Simulation summary

AlRu2Ta (No. 123) | PBEsol | enthalpy of formation: -0.7 eV atom⁻¹
TiTaW2 (P4mm) | SevenNet-0 (machine-learned potential) | enthalpy of formation: -0.2 eV atom⁻¹
antiperovskite Ti3InC (Pm-3m) | PBEsol | enthalpy of formation: -0.6 eV atom⁻¹
BP (No. 187) | r2SCAN | enthalpy of formation: 1.0 eV atom⁻¹; vs expt.: BP (cubic, F-43m): formation enthalpy -115.5 kJ/mol (298 K)
AgInSn (No. 160) | PBE | enthalpy of formation: 0.1 eV atom⁻¹
ordered NbAs0.5P0.5 (No. 187) | PBE | enthalpy of formation: -0.9 eV atom⁻¹
ordered Mg0.75Cd0.25Ag (No. 229) | r2SCAN (remark: doubtful: it includes the strain energy of another functional's geometry) | enthalpy of formation: -0.2 eV atom⁻¹
Si2Sr (No. 164) | PET-OMat-S (machine-learned potential) | enthalpy of formation: -0.4 eV atom⁻¹; vs expt.: Si2Sr (I41/amd): formation enthalpy -120.9 kJ/mol (298 K, Knudsen effusion mass spectrometry and weight loss)
xenotime-type AsO4Sc | r²SCAN+rVV10 (remark: doubtful: it includes the strain energy of another functional's geometry) | enthalpy of formation: -2.6 eV atom⁻¹
ScAlAs2 (P-4m2) | r2SCAN | enthalpy of formation: -0.8 eV atom⁻¹
C15 HfW2 | PBEsol | enthalpy of formation: -0.2 eV atom⁻¹
ordered Hf0.5Zr0.5N (No. 187) | PBE | enthalpy of formation: -1.7 eV atom⁻¹
CHfNNb (No. 156) | LDA | enthalpy of formation: -1.3 eV atom⁻¹
ordered AlAs0.75P0.25 (No. 215) | PBEsol | enthalpy of formation: -0.5 eV atom⁻¹
CNNbTi (No. 156) | PET-OMat-S (machine-learned potential) | enthalpy of formation: -0.8 eV atom⁻¹
CuInPd2 (No. 156) | PET-OMat-S (machine-learned potential) | enthalpy of formation: 0.0 eV atom⁻¹
AlCu2Ni (No. 216) | MACE-MPA-0 (machine-learned potential) | enthalpy of formation: -0.3 eV atom⁻¹
AlBaGa (No. 187) | PBE | enthalpy of formation: -0.3 eV atom⁻¹
T2-MgAl2C2 (P-3m1) | PBEsol | enthalpy of formation: -0.1 eV atom⁻¹
MoSiAs (P4/nmm) | PBEsol | enthalpy of formation: -0.3 eV atom⁻¹
CN3Zr4 (No. 123) | PBEsol | enthalpy of formation: -1.7 eV atom⁻¹
Ge2Sn (No. 141) | LDA | enthalpy of formation: 0.0 eV atom⁻¹
Al2NbRu (No. 119) | PBE | enthalpy of formation: -0.4 eV atom⁻¹
Na3LiCl4 (Pm-3m) | PBE+D4 | enthalpy of formation: -1.9 eV atom⁻¹